First-principles data

Compound  Space group  System  lab value  Theory  Calculated band-gap energy [eV]
cubic Ag3TaPo4  P-43m, cubic  -  -  HSE06  1.57
LiGeSeS  P-1  -  -  DD-RSH-CAM with spin-orbit coupling  2.93
RbPtBi  I4/mmm  -  -  HSE06  0.00
hexagonal ScGe (scandium monogermanide)  P-62m, hexagonal  -  -  r2SCAN  0.00
orthorhombic SrLiOF  Pnma, orthorhombic  -  -  HSE06  5.68
monoclinic Ga8In7SbP16  C2, monoclinic  spin-unpolarized  -  r2SCANh  0.77
hexagonal B10O9N4  P-62m, hexagonal  -  -  r2SCAN  5.09
NaZn6Mo16TcO56  P1  -  -  HSE06  2.56
triclinic TaGa24B7N32  P1, triclinic  -  -  HSE06  1.75
trigonal Hf2LaKTe2O12  P-3, trigonal  -  -  HSE06  4.87
monoclinic BeZn2S3  Cc, monoclinic  -  -  HSE06  4.33
triclinic TaBi2AgTe2O10  P-1, triclinic  -  -  DD-r2SCANH with spin-orbit coupling  4.09
Cd9Zn2InPTe11  P3m1  -  -  HSEsol  1.38
monoclinic Pd8NaCs15I16Cl32  Cm, monoclinic  -  -  HSEsol  1.94
monoclinic TaS3 (tantalum trisulphide)  C2/m, monoclinic  spin-unpolarized  TaS3 (phase not stated): optical gap = 0.16 eV (charge density wave state, full gap 2Delta, optical conductivity)  r2SCAN+rVV10  0.19
tetragonal TeO3 (tellurium(VI) oxide)  P42/nmc, tetragonal  -  TeO3 (R-3c): band gap = 3.1 eV (reanalysis of a published diffuse reflectance spectrum)  HSE06  2.83